Simulation summary

Compound & Symmetry & System & Theory & Remark & ω$_{max}$(Γ) [cm^-1] & measured \\
\hline
CdMgO$_{6}$Sn$_{2}$ & R3 & - & SevenNet-0+D3(BJ) (machine-learned potential) & without LO-TO splitting & 602 & - \\
HfMoN$_{2}$ & P$\bar{6}$m2 & - & DFT-PBEsol & without LO-TO splitting & 539 & - \\
Hf$_{3}$SSe$_{5}$ & P3m1 & under an applied pressure of 1 GPa & PET-OMAD-S+D3(BJ) (machine-learned potential) & without LO-TO splitting & 314 & - \\
In2Al2P3Sb & Cmm2 & - & PET-OMAD-S (machine-learned potential) & without LO-TO splitting & 385 & - \\
Ge2SSe & - & sheet & PET-OMat-S (machine-learned potential) & without LO-TO splitting & 299 & - \\
L12 Fe$_{3}$Ge & - & - & PET-OMat-S (machine-learned potential) & without LO-TO splitting & 283 & - \\
ordered Zn$_{0.25}$Hg$_{0.75}$S & Cm & - & Stillinger-Weber (force field) & without LO-TO splitting & 417 & - \\
TiSi & Cmmm & +3% biaxial strain in the (001) plane, other dimensions held & DFT-r2SCAN & without LO-TO splitting & 337 & - \\
CaSrSn2O6 & I-42m & - & MACE-MPA-0 (machine-learned potential) & without LO-TO splitting & 726 & - \\
NTi & - & under uniaxial strain of +2% in the [001] direction, other dimensions fixed & SevenNet-l3i5 (machine-learned potential) & without LO-TO splitting & 478 & - \\
InN & - & +3% biaxial strain parallel to (10$\bar{1}$0), zero out-of-plane strain & GFN1-xTB (tight binding) & without LO-TO splitting & 408 & InN (F-43m): highest zone-centre phonon 457 cm⁻¹ (film, Raman scattering) \\
ScPb2SbO6 & Fm-3m & - & DFT-PBE & without LO-TO splitting & 762 & - \\
rock-salt CaS & Fm-3m & - & PET-OMAD-S (machine-learned potential) & without LO-TO splitting & 229 & highest zone-centre phonon 232 cm⁻¹ (infrared spectroscopy) \\
AlGa$_{5}$N$_{6}$ & Cm & - & PET-MAD-S 1.6 (machine-learned potential) & without LO-TO splitting & 744 & - \\
CaO$_{6}$PbZr$_{2}$ & Pmm2 & - & DFT (LDA) & without LO-TO splitting & 774 & - \\
Ba4PdO6 & R-3c & - & DFT-PBE & without LO-TO splitting & 452 & - \\